With rev-vdW-DF2, we obtain for rock-salt lead telluride (space group No. 225) a bulk modulus K of 39 GPa. Experiment gives it a bulk modulus of 38.9 GPa (6-coordinated).
Calculations on Al2W3Ta3 (space group No. 155) with r²SCAN yield a bulk modulus K of 220 GPa.
Calculations on Mg2SrSb2 (space group No. 12) with PET-OMAD-S (machine-learned potential) yield a bulk modulus K of 38 GPa.
Calculations on ordered Ta0.5Nb0.5Mo (space group No. 225) (in the unit cell of TaWMo2) with GGA-PBEsol yield a bulk modulus K of 267 GPa.
With PET-OMAD-S (machine-learned potential), we obtain for Ag2SrSi2 (space group No. 139) a bulk modulus K of 78 GPa.
With GGA-PBEsol, we obtain for zinc-blende ZnS (space group No. 216) a bulk modulus K of 78 GPa. In experiments on ZnS (F-43m), the bulk modulus is 77.1 GPa (sphalerite, 298 K, adiabatic, from single-crystal constants).
Calculations on hexagonal lanthanum bromide with GGA-PBEsol yield a bulk modulus K of 32 GPa.
With PET-MAD-S 1.6 (machine-learned potential), we obtain for Ca4SO3 (space group No. 221) a bulk modulus K of 89 GPa.
Calculations on GaY2ScN4 (space group No. 166) with PET-OMAD-S+D3(BJ) (machine-learned potential) yield a bulk modulus K of 188 GPa.
With PET-OMat-S (machine-learned potential), we obtain for ordered Hf0.5Ti0.5Si2 (space group No. 22) a bulk modulus K of 134 GPa.
Calculations on Ag3Ca (space group No. 221) with GGA-PBE yield a bulk modulus K of 55 GPa.
Calculations on AlBP2 (space group No. 156) (-1% (11-20) biaxial strain) with GGA-PBEsol yield a bulk modulus K of 115 GPa.
Calculations on Ti (space group P6/mmm) with AM05 yield a bulk modulus K of 118 GPa. Experimentally, it has a bulk modulus of 107 GPa (equation of state from high pressure-temperature diffraction).
With GGA-PBEsol, we obtain for PtS (space group P42/mmc) a bulk modulus K of 149 GPa.
With PET-OMAD-S (machine-learned potential), we obtain for TiZrHfN3 (space group No. 107) a bulk modulus K of 249 GPa.
With GGA-PBEsol, we obtain for B1 yttrium arsenide a bulk modulus K of 83 GPa.
Calculations on CdInGaTe4 (space group I-4) with PET-OMAD-S (machine-learned potential) yield a bulk modulus K of 27 GPa.
Calculations on AuAgLi2 (space group Fm-3m) (on the lattice of AuAgZn2) with GGA-PBEsol yield a bulk modulus K of 48 GPa.
With GGA-PBEsol, we obtain for GaYN2 (space group No. 156) (-2.25% (11-20) biaxial strain) a bulk modulus K of 137 GPa.
Calculations on Sn2AuAg (space group No. 164) with MACE-MPA-0 (machine-learned potential) yield a bulk modulus K of 57 GPa.
With GGA-PBEsol, we obtain for NiAs-type scandium monotelluride a bulk modulus K of 70 GPa.
With LDA, we obtain for In2SeS (space group R3m) a bulk modulus K of 32 GPa.
Calculations on InAuAgSn (space group P3m1) with PET-MAD-S 1.6 (machine-learned potential) yield a bulk modulus K of 66 GPa.
Calculations on NbW (space group Pm-3m) with GGA-PBEsol yield a bulk modulus K of 251 GPa.
Calculations on rock-salt SnTe (space group Fm-3m) with GGA-PBEsol yield a bulk modulus K of 48 GPa. Experiment gives it a bulk modulus of 37.8 GPa (isotropic average of measured elastic constants).
Calculations on CsCl-type cesium bromide (pressurized to 8 GPa) with PET-OMAD-S (machine-learned potential) yield a bulk modulus K of 52 GPa. Experiment gives CsBr (Pm-3m) at ambient pressure a bulk modulus of 15.8 GPa (295 K, average of room-temperature measurements in Landolt-Börnstein).
Calculations on perovskite potassium magnesium fluoride (space group No. 221) with GGA-PBEsol yield a bulk modulus K of 75 GPa. When it is measured, the bulk modulus is 71.2 GPa (cubic perovskite, high-pressure synchrotron powder x-ray diffraction).
With GGA-PBEsol, we obtain for Ta2WN3 (space group P-62m) a bulk modulus K of 338 GPa.
Calculations on NiAgRu2 (space group I4/mmm) with PET-OMat-S (machine-learned potential) yield a bulk modulus K of 206 GPa.
With GGA-PBEsol, we obtain for ordered AlSb0.75P0.25 (space group No. 215) a bulk modulus K of 60 GPa.
Calculations on ZnLa (space group Pm-3m) (on the lattice of MgLa) with MACE-MPA-0 (machine-learned potential) yield a bulk modulus K of 30 GPa.
With GGA-PBEsol, we obtain for Be (beryllium) (space group No. 194) (pressurized to 4.5 GPa) a bulk modulus K of 139 GPa. In the lab, Be (P63/mmc) shows a bulk modulus of 113.4 GPa (300 K, Rydberg-Vinet fit, updated ruby pressure scale, diamond anvil cell XRD).